DFT results

formula; space group; case; theory; result; lab value
ScRh2Ni; P4/mmm, no. 123; point defect Ag_Rh, sublattice concentration 1/16; DFT-r2SCAN; "unit cell dimension a 3.916 Å; cell parameter along the c axis 3.686 Å; mean dopant–neighbour distance over the 12 closest atoms 2.757 Å; relative change in volume per atom 0.794 %"; -
NiS2; P21/c, no. 14; -; r²SCAN+rVV10; "unit cell dimension a 3.915 Å; unit cell dimension b 5.227 Å; cell parameter along the c axis 5.320 Å; ρ 4.128 g/cm³; average distance from each atom to its closest neighbor 2.134 Å; lattice angle β of the conventional cell 114.8 °"; NiS2 (vaesite, Pa-3): density = 4.435 g/cm³ (298 K, X-ray cell volume)
beta-Nb2C; P-31m; Sr substituting for Nb, 1 in 18; DFT-r2SCAN; "unit cell dimension a 5.487 Å; cell parameter along the c axis 5.005 Å; mean dopant–neighbour distance over the 3 closest atoms 2.469 Å; relative change in volume per atom 3.162 %"; -
SrCa3Hf4O12; Pm; Ba substituting for Ca (site 2 of 3), 1 in 6; DFT-HSE06; "unit cell dimension a 5.672 Å; unit cell dimension b 8.069 Å; cell parameter along the c axis 5.780 Å; mean dopant–neighbour distance over the 8 closest atoms 2.753 Å; relative change in volume per atom 1.999 %"; -
B-Nb2O5; C2/c, no. 15; -; DFT-PBEsol; "unit cell dimension a 12.79 Å; unit cell dimension b 4.887 Å; cell parameter along the c axis 5.552 Å"; a = 12.73 Å (crystal structure determination, on the paper's own axes)
Ba2Pd4AuGe3; P-4m2, no. 115; point defect Hg_Au, sublattice concentration 1/4; DFT-r2SCAN; "unit cell dimension a 4.581 Å; cell parameter along the c axis 10.26 Å; mean dopant–neighbour distance over the 4 closest atoms 2.732 Å; relative change in volume per atom 0.506 %"; -
Sc2HfP2; P4/mbm, no. 127; point defect Cl_P, sublattice concentration 1/16; DFT-r2SCAN; "unit cell dimension a 7.027 Å; cell parameter along the c axis 3.621 Å; mean dopant–neighbour distance over the 9 closest atoms 2.842 Å; relative change in volume per atom 0.248 %"; -
Ba2AuN; R-3m, no. 166; point defect Ge_N, sublattice concentration 1/13; DFT-HSE06; "unit cell dimension a 4.129 Å; cell parameter along the c axis 23.86 Å; mean dopant–neighbour distance over the 6 closest atoms 3.194 Å; relative change in volume per atom 2.602 %"; -